[LDA] vacancy-ordered double perovskite rubidium hexachlorotellurate(IV) in Fm-3m, #225, -3.6% equibiaxial strain in (001): volume = 25.4 Å³ per atom [measured: unstrained Rb2TeCl6 (Fm-3m): volume 29.66 Å³/atom (diffraction)]
[r²SCAN+D3(BJ)] Ge2SbV in P3m1, #156: volume = 22.5 Å³ per atom
[PBE] AlInO3 in P63/mmc, #194: volume = 11.4 Å³ per atom
[LDA] BaO6SrZr2 in P4/mmm, #123: volume = 14.0 Å³ per atom
[r²SCAN] AlN2Y in I41/amd, #141: volume = 11.9 Å³ per atom
[SevenNet-0 (machine-learned potential)] Sr2CuBiO6 in Fm-3m: volume = 13.7 Å³ per atom
[LDA] rock-salt LiCl in Fm-3m: volume = 15.3 Å³ per atom [measured: volume 17.00 Å³/atom (diffraction)]
[MACE-MPA-0 (machine-learned potential)] CoFe2Ni in P3m1, #156: volume = 11.6 Å³ per atom
[vdW-DF-cx] WS2 (tungsten(IV) sulfide) in P63/mmc, #194, -1% equibiaxial strain in (0001): volume = 17.4 Å³ per atom [measured: unstrained WS2 (P63/mmc): volume 17.68 Å³/atom (diffraction)]
[PBE] ZnTe in P6422: volume = 26.7 Å³ per atom [measured: ZnTe (F-43m): volume 28.08 Å³/atom (diffraction)]
[PBEsol] LaTaO4 in Cmc21, +1.2% biaxial strain in the (001) plane: volume = 13.7 Å³ per atom [measured: unstrained LaTaO4 (Cmc21): volume 13.70 Å³/atom (diffraction)]
[PBEsol] AgAuTe4 in P2/c, #13: volume = 26.9 Å³ per atom [measured: volume 27.76 Å³/atom (diffraction)]